{"compound": "In1 V2", "space_group": "I4/mmm", "system": "-1.5% uniaxial strain along [001]", "method": "r²SCAN+rVV10", "mean atomic volume [Å3/atom]": 16}
{"compound": "Al2 P1 Sb1", "space_group": "Pmc2₁", "method": "DFT (r2SCAN)", "mean atomic volume [Å3/atom]": 25}
{"compound": "Pb2SnSTe2", "space_group": "P3m1", "system": "at 6 GPa", "method": "CHGNet 0.3.0 (machine-learned potential)", "mean atomic volume [Å3/atom]": 28}
{"compound": "Rh1 W4", "space_group": "I4/mmm", "method": "MACE-MPA-0 (machine-learned potential)", "mean atomic volume [Å3/atom]": 16}
{"compound": "Ag1 Al2 Pt2 Ru1", "space_group": "P4̄m2", "method": "PET-MAD-S 1.6 (machine-learned potential)", "mean atomic volume [Å3/atom]": 18}
{"compound": "strontium hexafluorotitanate", "space_group": "R3̄m", "method": "SOGGA", "mean atomic volume [Å3/atom]": 13}
{"compound": "SrSi2", "space_group": "P63/mmc", "method": "OFR2", "mean atomic volume [Å3/atom]": 23, "experiment": "SrSi2 (P4132): volume = 23.26 Å³/atom (diffraction)"}
{"compound": "Pb1 Se6 Sn5", "space_group": "C2/m", "method": "SOGGA11", "mean atomic volume [Å3/atom]": 26}